Simulation summary

r2SCAN+D4 predicts that a Li_Hg⁰ center in Li₂HgBr₄ (I4̄2m, no. 121) (35-atom simulation cell) has a computed widest gap near the Fermi level of 2.907 eV and a computed gap between filled and empty levels of 0.000 eV.

TASK gives Cd substituting for In (site 1 of 2) in In2Ga3Al3P8 (Pm) (1 in 4) a computed widest gap near the Fermi level of 2.082 eV and a computed gap between filled and empty levels of 0.000 eV.

LDA gives a Ga_Sc center in wolframite-type ScNbO₄ (P2/c, no. 13) (site fraction 1/4) a computed widest gap near the Fermi level of 3.396 eV and a computed gap between filled and empty levels of 3.396 eV. Experimentally, ScNbO4 (P2/c) has an optical gap of 4.8 eV (from a fit with excitons, not a Tauc plot, at room temperature, by diffuse reflectance, on a powder).

PBEsol predicts that P substituting for Se (site 1 of 2) in Ag2Ga2Se3Te (C2) (1 in 12) has a computed widest gap near the Fermi level of 0.233 eV and a computed gap between filled and empty levels of 0.000 eV.